First-principles data

trigonal TeAsCl [#156] | LDA (remark: doubtful) | static permittivity: 35.7
tetragonal Ti4WNi3 [#123] | SevenNet-l3i5 (machine-learned potential) (remark: doubtful: it relaxed to a cell whose proportions differ from the given one's by over 8%) | energy of formation: -0.34 eV per atom
rhombohedral Ni3Si2 [#166] | r2SCAN | volume: 12.0 Å³ per atom
Ba3SrTa2O9 [P-3m1] | SevenNet-0 (machine-learned potential) | volume: 16.1 Å³ per atom [measured: Ba3SrTa2O9 (P63/mmc): volume = 16.34 Å³/atom (diffraction)]
monoclinic CuV2Te4 [#12] | MACE-MPA-0 (machine-learned potential) | shear modulus (Hill average): 19.23 GPa | Young's modulus (Hill average): 50.84 GPa | Poisson's ratio (Hill average): 0.322 | longitudinal speed of sound in a polycrystal: 3.251 km/s | transverse speed of sound in a polycrystal: 1.667 km/s | elastic Debye temperature: 195.0 K
MgY2HfO6 [R-3], on the lattice of MgLa2HfO6 | WC | calculated band gap: 4.11 eV
hexagonal Ca3CuAl3Ge2 [#189] | r2SCAN | density: 3.736 g/cm³ | mean distance to the nearest neighbour: 2.786 Å | lattice constant a: 6.966 Å | lattice constant c: 4.336 Å | mean distance from the Cu site to its 9 nearest neighbours: 2.777 Å
monoclinic Ga3AlSb3As [#8] | HISS | longitudinal speed of sound in a polycrystal: 4.768 km/s | transverse speed of sound in a polycrystal: 2.807 km/s | elastic Debye temperature: 309.2 K
orthorhombic MgZn3S2Se2 [#38] | HSE06 | calculated band gap: 2.88 eV
InGaPSb [Pmm2], +3% uniaxial strain along [100] | HSE06 | volume: 27.5 Å³ per atom
monoclinic WV2C3 [#8] | HSE06 | calculated band gap: 0.00 eV
trigonal Ni2Ga2Sn [#164] | PBEsol | energy of formation: -0.31 eV per atom